Simulation summary

Formula  Symmetry  Functional  Atomic volume [A^3/atom]  lab value
titanium gallium carbide Ti3GaC4  Pm-3m, #221  r2SCAN  10.3  -
PbFCl-type SrBrF  -  r2SCAN  22.0  -
Zr-Ti-Bi compound ZrTi2Bi  Cmcm, #63  r2SCAN+rVV10  20.7  -
yttrium gallium oxide Y3Ga5O12  Ia-3d, #230  r2SCAN  11.6  volume 11.55 Å³/atom (diffraction)
InAgGeSe4  I-4, #82  r2SCAN+rVV10  25.9  -
cesium magnesium sulfide Cs2MgS2  Ibam, #72  HSE06  33.9  -
Y4BaSi5O17  P21/m, #11  r2SCAN  13.4  -
antiperovskite Mg3AsN  Pm-3m, #221  r2SCAN  14.9  -
tantalum niobium gallium carbide TaNb3Ga2C2  P3m1, #156  r2SCAN  14.4  -
titanium niobium carbide TiNb5C5  Cm, #8  r2SCAN  12.0  -
lithium silver chloride LiAgCl4  C2/c, #15  rev-vdW-DF2  22.2  -
Mg-Zr-Ir compound Mg2ZrIr3  Cmmm, #65  r2SCAN  15.8  -
Ba5Sb2O2  Ima2, #46  r2SCAN  35.2  -
sodium iron oxide NaFeO2  I-42d, #122  r2SCAN+U  13.4  NaFeO2 (Pna21): volume 13.60 Å³/atom (diffraction)
La3ZrO  Pm-3m  PBEsol  25.0  -
chromium arsenide CrAs  P63/mmc, #194  r2SCAN  16.7  CrAs (Pnma): volume 15.57 Å³/atom (diffraction)